DFT results

We ran LDA on MnFe5Al6 [P4/mmm] (+3.38% shear strain between [110] and [001]) and found that its calculated energy band gap is 0.00 eV. When zircon ScVO4 (-3.6% strain applied along the [001] axis) is calculated with WC, the calculated energy band gap is 2.77 eV. When unstrained ScVO4 (I41/amd) is measured, the optical gap is 3.49 eV (77 K, lowest band of the luminescence excitation spectrum). We ran EV93 on BaGaCuS3 [Cmcm] (on the lattice of BaScCuS3) and found that its calculated energy band gap is 0.00 eV. When AgInSeTe [R3m] (+2.4% biaxial strain in the (0001) plane) is calculated with PBEsol, the calculated energy band gap is 0.00 eV. When a 2D sheet of Ga2Si2P3Br3 is calculated with mTASK, the calculated energy band gap is 3.07 eV. We ran HSEsol on Zr5NbC5 [C2/m] (-0.75% strain applied along the [001] axis) and found that its calculated energy band gap is 0.00 eV. When Cu [Im-3m] (at 2 GPa) is calculated with MS2, the calculated energy band gap is 0.00 eV. Experimentally, Cu (Fm-3m) at ambient pressure has a band gap of 0 eV (a metal, no gap). When NpAsS [P4/nmm] (+0.5% biaxial strain in the (001) plane) is calculated with HSE06, the calculated energy band gap is 0.00 eV. When Ba5SrTi4O14 [Amm2] is calculated with HSE06, the calculated energy band gap is 3.38 eV. When RuPd4Zn5 [P4/mmm] is calculated with r2SCAN, the calculated energy band gap is 0.00 eV. We ran HSE06 on ZnTe [I4/m] and found that its calculated energy band gap is 2.04 eV. Experimentally, ZnTe (cubic, F-43m) has a band gap of 2.26 eV (300 K). We ran HSE06 on defect chalcopyrite MnGa2Se4 (+1% strain along [001], no Poisson relaxation) and found that its calculated energy band gap is 2.48 eV. When MnGa2Se4 (I-4) is measured, the optical gap is 2.5 eV (at 298 K, from a Tauc plot of absorption, on a single crystal). We ran SCAN+rVV10 on Sn2S2TeSe [Pmc21] and found that its calculated energy band gap is 0.00 eV. We ran HSE06+D3 on Ar [Fm-3m] (P = 4 GPa) and found that its calculated energy band gap is 10.86 eV. In experiments on Ar (fcc, Fm-3m) at ambient pressure, the band gap is 14.2 eV. We ran HSE06 on Ga2SnTe [I-42d] and found that its calculated energy band gap is 0.61 eV. We ran r2SCAN on ordered W0.6Mo0.4N [Cm] (+0.5% (001) biaxial strain) and found that its calculated energy band gap is 0.00 eV.